Computed values

Crystal  Symmetry  Case  Method  Remark  Result  measured
ordered Mg₀.₄Zn₀.₆O  Cm, #8  +1.5% uniaxial strain along [100]  DFT (PBE)  doubtful  hole conductivity effective mass (directional harmonic mean) 0.770 m0  -
scandium aluminum gallium nitride (Sc₄AlGaN₆)  C2/m, #12  -  DFT (PBEsol)  -  hole conductivity effective mass (directional harmonic mean) 0.435 m0  -
zinc silicon phosphide (ZnSiP₂)  I4̄2d, #122  on the lattice of ZnGeP2  WC  -  hole conductivity effective mass (directional harmonic mean) 0.255 m0  unstrained ZnSiP2 (I-42d): hole mass 0.4 m_e
K2NiF4-type rubidium tetrafluorozincate  -  -  DFT (PBE)  doubtful  hole conductivity effective mass (directional harmonic mean) 1.253 m0  -
SnGeS4  P2/m  +6.75% shear strain between [010] and [001]  PBE+D3(BJ)  doubtful  hole conductivity effective mass (directional harmonic mean) 0.725 m0  -
vanadium cobalt silicide (VCoSi)  F4̄3m, #216  -  AM05  -  hole conductivity effective mass (directional harmonic mean) 0.676 m0; polycrystalline shear modulus in the Voigt-Reuss-Hill approximation 108.5 GPa; Young's modulus (Voigt–Reuss–Hill average) 276.5 GPa; single-crystal elastic constant C11 347.1 GPa; single-crystal elastic constant C12 132.6 GPa  -
Ruddlesden-Popper Sr2TiO4  I4/mmm  +1% biaxial strain in the (110) plane  PW91  doubtful  hole conductivity effective mass (directional harmonic mean) 1.496 m0  -
YSc2In2N5  R3m  -  DFT (PBE)  -  hole conductivity effective mass (directional harmonic mean) 0.416 m0  -
WMo3Se2Te6  P-6m2  -  WC  doubtful  hole conductivity effective mass (directional harmonic mean) 1.401 m0  -
MgSnSi2O7  C2  +3.38% shear strain between [001] and [010]  DFT (PBE)  doubtful  hole conductivity effective mass (directional harmonic mean) 2.381 m0  -
tungsten disulphide (WS₂)  P6₃/mmc, #194  +2.4% biaxial strain in the (0001) plane  MS2  -  hole conductivity effective mass (directional harmonic mean) 0.547 m0  WS2 (single layer, P63/mmc): hole mass 0.4 m_e (monolayer, film, 110 K, ARPES)
ordered AlP₀.₂As₀.₈  R3m, #160  +1% biaxial strain in the (0001) plane, other dimensions held  DFT (PBEsol)  -  hole conductivity effective mass (directional harmonic mean) 0.251 m0; total energy per atom referenced to zero strain 2.444 meV per atom; mean biaxial stress (tension positive) 1.773 GPa  -
TlPbI2Br  P21/m  -  AM05  -  hole conductivity effective mass (directional harmonic mean) 0.374 m0  -
niobia (Nb₂O₅)  I4/mmm, #139  -  DFT (PBE)  doubtful  hole conductivity effective mass (directional harmonic mean) 1.470 m0  -
lithium metaaluminate (LiAlO₂)  P4₁2₁2, #92  -0.8% biaxial strain in the (001) plane  DFT (PBE)  -  hole conductivity effective mass (directional harmonic mean) 2.442 m0; total energy per atom referenced to zero strain 0.543 meV per atom; mean biaxial stress (tension positive) -1.006 GPa  -
ordered Mo₀.₇₅W₀.₂₅Se₂  Imm2, #44  +1.2% biaxial strain in the (010) plane  PBE+D3(BJ)  -  hole conductivity effective mass (directional harmonic mean) 0.823 m0; total energy per atom referenced to zero strain 3.679 meV per atom; mean biaxial stress (tension positive) 2.568 GPa  -
SnSi₅C₆  P3m1, #156  -  GFN1-xTB (tight binding)  -  hole conductivity effective mass (directional harmonic mean) 1.193 m0  -
lead cadmium sulfide (Pb₃CdS₄)  R3̄m, #166  -  DFT (LDA)  -  hole conductivity effective mass (directional harmonic mean) 0.238 m0  -
NaAu3S2  Fd-3m  -  PW91  doubtful: the gap is so narrow that the bands may be inverted  hole conductivity effective mass (directional harmonic mean) 0.585 m0  -
Al₆P₃As₂Sb  P3m1, #156  -  DFT (PBEsol)  doubtful: the gap is so narrow that the bands may be inverted  hole conductivity effective mass (directional harmonic mean) 0.278 m0  -
Re2Se4Cl5  P1  -  r2SCAN+rVV10  doubtful  hole conductivity effective mass (directional harmonic mean) 3.122 m0  -
ordered Na₀.₂₅Li₁.₇₅O  Cm, #8  +0.5% biaxial strain in the (010) plane  DFT (PBEsol)  doubtful  hole conductivity effective mass (directional harmonic mean) 2.385 m0  -
Cu2TaNbO6  R3  on the lattice of Na2TaNbO6  DFT (PBE)  doubtful  hole conductivity effective mass (directional harmonic mean) 3.637 m0  -
cesium gold selenide (CsAuSe)  Cmcm, #63  +2.25% biaxial strain in the (001) plane  DFT (PBE)  -  hole conductivity effective mass (directional harmonic mean) 0.902 m0; total energy per atom referenced to zero strain 2.238 meV per atom; mean biaxial stress (tension positive) 0.364 GPa  -